Q: What does GGA-PBEsol give for Pt5Zn in Cmmm, orthorhombic?
A: The volume per atom is 14.7 A^3/atom.

Q: What does GGA-PBEsol give for PtRh2 in P-3m1?
A: The volume per atom is 14.0 A^3/atom.

Task: estimate the BEEF-vdW result for TaV3O10 in P1, triclinic.
Answer: volume per atom 11.3 A^3/atom

Q: What does LDA give for rocksalt sodium bromide in Fm-3m, cubic?
A: The volume per atom is 24.6 A^3/atom.
Experiment gives it a volume of 26.65 Å³/atom (305 K, diffraction).